Q: What does TM give for YRh2Sn(100) surface [No. 139] (8.9 Å thick)?
A: The work function φ is 3.63 eV.

Task: estimate the DFT-PBEsol result for Cs2Ni3S4(110) surface [No. 69] (5.0 Å thick) (remark: doubtful: the cells may differ in a second way, such as a distortion that only some of them made, so their differences needn't come from the stated change).
Answer: E_vac − E_CBM 2.89 eV

Q: What does hybrid DFT (HSE06) give for an Y-on-vanadium substitution (Y_{V}) in V2GaC MAX phase (x_Y = 25%) (remark: doubtful: the average over energy may be far from the value at the Fermi level itself, and can even change the other way)?
A: The DOS near E_F (about ±0.4 eV) is 0.395 states/eV per atom.

Task: estimate the PET-MAD-S 1.6 (machine-learned potential) result for a neutral In vacancy (VIn) (next to 4 Au, 3 Sb and 3 Sn) in Au4In3SnSb4 [No. 8] (36 atoms per supercell, pure elements as reference).
Answer: E_f 0.39 eV

Task: estimate the DFT-PBEsol result for Hf2RuPdBi2(010) surface [No. 122] (4.5 Å thick).
Answer: mean NN distance 2.597 Å, film thickness t from the outermost nuclear positions 3.095 Å and minimum interatomic distance 2.397 Å

Task: estimate the DFT (r2SCAN) result for the (010) surface of Sc3NO3 [P21/m] (7.8 Å film).
Answer: surface formation energy 2.08 J/m²

Task: estimate the hybrid DFT (HSE06) result for RbTeS2 [No. 1].
Answer: incompressibility 12 GPa

Q: What does DFT (r2SCAN) give for SrAgO2 [No. 123]?
A: The incompressibility is 106 GPa.

Q: What does DFT (r2SCAN) give for Ti2VC3(100) surface [No. 139] (7.5 Å thick)?
A: The mean NN distance is 2.041 Å, the film thickness t from the outermost nuclear positions is 6.096 Å and the minimum interatomic distance is 1.955 Å.

Q: What does LAK give for Cs2Cd2Br5Cl [No. 139]?
A: The E_mix (ref. CsCdCl3 and CsCdBr3, both Pm-3m) is 3.121 meV/atom.

Q: What does AM05 give for an O-on-N substitution (ON) in Zr3AlN2 [No. 194] (1 of 12 replaced)?
A: The DOS near E_F (about ±0.4 eV) is 0.409 states/eV per atom.

Task: estimate the DFT-PBEsol result for Ti10Sn7 [No. 162].
Answer: DOS near E_F (about ±0.4 eV) 0.886 states/eV per atom, VRH shear modulus G 58.17 GPa, Hill Young's modulus E_H 149.6 GPa, C11 205.7 GPa, C12 84.06 GPa and C13 62.19 GPa

Q: What does PET-OMat-S (machine-learned potential) give for Co7Pd2Ni5 [No. 156]?
A: The VRH shear modulus G is 76.79 GPa, the Hill Young's modulus E_H is 202.2 GPa, the C11 is 306.8 GPa, the C12 is 138.3 GPa, the C13 is 109.5 GPa and the C33 is 326.4 GPa.

Q: What does optB88-vdW give for AlB2(10-11) surface [No. 191] (10.2 Å thick)?
A: The work function φ is 4.31 eV.

Q: What does DFT (r2SCAN) give for Ti2GaC MAX phase(10-10) surface (5.3 Å thick)?
A: The DOS near E_F (about ±0.2 eV) is 0.827 states/eV per atom.

Q: What does DFT (r2SCAN) give for Hf3Ni2SiGe3 [No. 8]?
A: The volumetric mass density is 10.59 g/cm^3, the mean NN distance is 2.412 Å, the length of lattice vector a is 9.702 Å, the unit-cell parameter b is 4.013 Å, the lattice parameter c is 7.711 Å and the β (conventional cell) is 110.1 degrees.

Q: What does r2SCAN+rVV10 give for the (110) surface of LiMgN [F-43m] (8.8 Å film)?
A: The IP is 4.29 eV.

Task: estimate the DFT (r2SCAN) result for Mg2Si [No. 189].
Answer: average volume per atom 19.5 Å^3/atom
In the lab, Mg2Si (Fm-3m) shows a volume of 21.22 Å³/atom (diffraction).

Q: What does DFT (r2SCAN) give for Ca3Mg4Sc(110) surface [No. 123] (10.7 Å thick)?
A: The surface formation energy is 0.72 J/m².

Q: What does HSE12s give for a sheet of TaNi2Te2 [Pnma] (2 layers)?
A: The DOS near E_F (about ±0.2 eV) is 0.337 states/eV per atom.

Q: What does r2SCAN+D4 give for Ag4Al3(001) surface [No. 139] (13.9 Å thick)?
A: The DOS near E_F (about ±0.2 eV) is 0.450 states/eV per atom.

Task: estimate the DFT (LDA) result for a Ge-on-Al substitution (GeAl) (next to 2 Ir and 6 Rh) in IrRh5Al6 [No. 12] (1 of 18 replaced) (remark: doubtful: it includes the strain energy of another functional's geometry).
Answer: ΔE_sub 1.95 eV

Task: estimate the HSE12 result for Mg3Sc3Pd2Au(10-10) surface [No. 189] (18.7 Å thick).
Answer: calculated energy gap 0.00 eV

Q: What does DFT (r2SCAN) give for a Mn-on-Cu substitution (MnCu) in chalcopyrite CuInSe2 (1 of 8 replaced) (remark: doubtful: the moment doesn't fit the electron count, so bands are partly filled on this k-mesh)?
A: The total spin magnetic moment of the cell is 4.831 μ_B and the maximum atom-resolved spin moment is 4.324 μ_B.